First-principles data

At the r2SCAN+U level, GaV2O4 (I41/amd) shows a density of 5.32 g/cm³, an energy above competing phases of -44 meV/atom and a states at Fermi level of 0.13 per eV per atom.
At the DFT-r2SCAN level, Zn$_{15}$HgSi$_8$O$_{40}$(20$\bar{1}$) surface (P1) shows a surface energy of 0.68 J/m².
According to DFT-HSE06, Ga$_2$AuCuTe$_2$Se$_2$ (C2) has a computed band gap of 0.74 eV.
At the DFT-r2SCAN level, Au$_3$Co$_2$Hf$_3$(11$\bar{2}$1) surface (P$\bar{6}$2m) shows a surface energy of 1.81 J/m².
According to DFT-r2SCAN, TlCsO(11$\bar{1}$) surface (C2/m) has a surface energy of 0.18 J/m².
According to DFT-PBEsol, Sc$_2$N (R$\bar{3}$m) has a magnetic moment of 0.00 μB per atom.
At the DFT-r2SCAN level, In$_3$MgK(101) surface (I$\bar{4}$m2) (remark: on the second side of (101), next to In and Mg) shows a barrier to splitting gaseous H2 in r2SCAN of 0.645 eV, an energy of H2's fragments side by side in r2SCAN of -0.16 eV and a transition-state energy for splitting H2 in r2SCAN of 0.65 eV.
At the DFT-r2SCAN level, Ta$_2$CCl$_2$ (P$\bar{3}$m1) shows a density of 8.39 g/cm³, a cohesive energy of 6.31 eV/atom and a states at Fermi level of 0.258 per eV per atom.
In the lab, SnSb2Te4 (R-3m) shows a formation enthalpy of -143.6 kJ/mol (298 K, EMF measurements). According to r2SCAN+rVV10, SnSb2Te4 (R3m) has a formation energy of -0.17 eV per atom.
At the DFT-r2SCAN level, the (110) surface of Lu2Ge2O7 (C2/m) shows an ionization energy of 7.10 eV.
According to DFT-HSE06, PbTe$_5$O$_{11}$ (C2/c) has a formation energy of -0.98 eV per atom.
At the DFT-HSE06 level, BaAs$_3$ (C2/m) shows a volume of 28.0 Å³ per atom.
According to DFT-r2SCAN, PbTh(112) surface (I4$_1$/amd) has a surface energy of 0.80 J/m².
At the DFT-r2SCAN level, CoBe$_{15}$O$_{16}$(041) surface (Cm) (remark: may be polar) shows a surface energy of 1.43 J/m².
At the DFT-r2SCAN level, Nb$_8$Ti$_7$ScC$_{16}$ (P$\bar{1}$) shows a formation energy of -0.83 eV per atom.
At the DFT-r2SCAN level, PtPrSi(112) surface (I4$_1$md) shows a surface energy of 1.19 J/m².
According to DFT-HSE06, ZrHf$_3$Sr$_{24}$O$_{32}$ (Pm$\bar{3}$m) has a computed band gap of 5.17 eV.
At the derived from HSE06, and from the study of doping limits (r2SCAN+rVV10, against HSE06's band edges) level, Zn$_3$TeS$_2$ (Cc) shows a span between the two doping limits of 2.73 eV.
At the DFT-HSE06 level, monoclinic Na$_2$CO$_3$ shows a computed least direct gap of 6.06 eV.
Experimentally, PbS (Fm-3m) has a band gap of 0.41 eV (powder, diffuse reflectance). According to DFT-HSE06, galena (PbS) has a computed band gap of 0.83 eV.
At the r2SCAN+rVV10 level, Ag16In15RuTe24Se8 (P1) shows a bulk modulus of 47 GPa.
According to DFT-r2SCAN, Ca$_3$GeN$_3$ (R$\bar{3}$) has a volume of 16.1 Å³ per atom.
According to r2SCAN+rVV10, Ge3P4 (P-43m) has a formation energy of 0.02 eV per atom.
At the the study of a defect (r2SCAN, against HSE06's band edges, with one trapped carrier's self-interaction removed) level, As on Se's site in MgZn2Se3 (Cc) shows a defect's formation energy in mid-gap, under the growth that favours it of 0.78 eV.